Computed values

vanadium diboride (VB2) (R-3m, #166) | PET-OMAD-S (machine-learned potential) | mean atomic volume: 8.2 Å^3/atom [measured: VB2 (P6/mmm): volume 7.93 Å³/atom (295 K, diffraction)]
InGa3P2Sb2 (Amm2, #38) | GGA-PBEsol | mean atomic volume: 25.5 Å^3/atom
ordered Mg0.75Zn0.25O (Pmmm, #47), +2.4% equibiaxial strain in (001) | GGA-PBEsol | energy relative to the unstrained structure: 11.44 meV/atom | average in-plane normal stress (+ tensile, − compressive): 8.133 GPa
γ-H4NBr, uniaxial [100] strain of +1.5% | PBEsol+D3 | softest optical mode frequency at q = 0 (negative if unstable): 77.63 cm^-1
ordered CdS0.5Te0.5 (Pmn2_1, #31), under an applied pressure of 0.5 GPa | PET-OMAD-S (machine-learned potential) | mean atomic volume: 28.8 Å^3/atom
ZnAlBiTe (R3m, #160) | LDA | mean atomic volume: 29.4 Å^3/atom
L12 Pt3Sn (Pm-3m), +2% biaxial strain in the (001) plane | rev-vdW-DF2 | electronic density of states near the Fermi level (within about 0.2 eV): 0.301 states/eV per atom | ⟨vF⟩: 3.198 10⁵ m/s | energy relative to the unstrained structure: 8.344 meV/atom | average in-plane normal stress (+ tensile, − compressive): 3.826 GPa
brookite titanium(IV) oxide (Pbca, #61), uniaxial [001] strain of +0.8% | Buckingham (force field) | energy relative to the unstrained structure: 0.423 meV/atom | uniaxial stress (tension positive): 1.598 GPa
MgZn3O4 (P-4m2), +1% biaxial strain in the (001) plane | N12-SX | calculated Eg (direct): 3.088 eV [measured: Mg0.25Zn0.75O (alloy, wurtzite, P63mc): band gap 3.8 eV (film, 300 K, optical absorption)]
Ga2S2Te (I41md), -3% uniaxial strain along [100] | r²SCAN | mean atomic volume: 25.6 Å^3/atom
ordered Ge0.2Si0.8C (I-4, #82) | HSE | calculated VBM–CBM gap: 2.34 eV
MgGe2HgTe4 (P2/m, #10) | r²SCAN | mean atomic volume: 27.1 Å^3/atom